Computed values

tetragonal AgCu2MoTi (I4mm) by DFT-PBEsol => mean atomic volume 14.1 A^3/atom
rhombohedral GeMg2O6Ti (R3), -1.6% biaxial strain in the (0001) plane by MACE-MPA-0 (machine-learned potential) => mean atomic volume 10.1 A^3/atom
NbAs (I41md), -2% biaxial strain in the (110) plane by PW91 => mean atomic volume 17.2 A^3/atom [experimental value: unstrained NbAs (I41md): volume 17.39 Å³/atom (diffraction)]
smithsonite (ZnCO3) (R-3c) by PET-MAD-S 1.6 (machine-learned potential) => mean atomic volume 9.3 A^3/atom [experimental value: volume 9.39 Å³/atom (diffraction)]
orthorhombic AgCoSi2 (Pmn21) by DFT-PBEsol => mean atomic volume 13.7 A^3/atom
trigonal InLaS3 (P3m1) by DFT-PBE => mean atomic volume 28.0 A^3/atom
orthorhombic GeSeSnTe (Pmc21) by DFT (LDA) => mean atomic volume 26.1 A^3/atom
rhombohedral Al2BaO6Zr (R32), at 4.5 GPa by PET-OMAD-S (machine-learned potential) => mean atomic volume 10.5 A^3/atom
cubic O2Sb (Fm-3m), at 16 GPa by PET-OMat-S (machine-learned potential) => mean atomic volume 11.4 A^3/atom [experimental value: O2Sb (Pna21) at ambient pressure: volume 12.83 Å³/atom (diffraction)]
orthorhombic BaHfO6SrTi (Pmmm) by DFT-PBEsol => mean atomic volume 13.1 A^3/atom
hexagonal C2Co7Cr6Y3 (P6/mmm) by DFT-PBE => mean atomic volume 13.1 A^3/atom
monoclinic Ge2NiPt3Si2 (Pm), +1.5% biaxial strain in the (001) plane by PET-OMat-S (machine-learned potential) => mean atomic volume 15.5 A^3/atom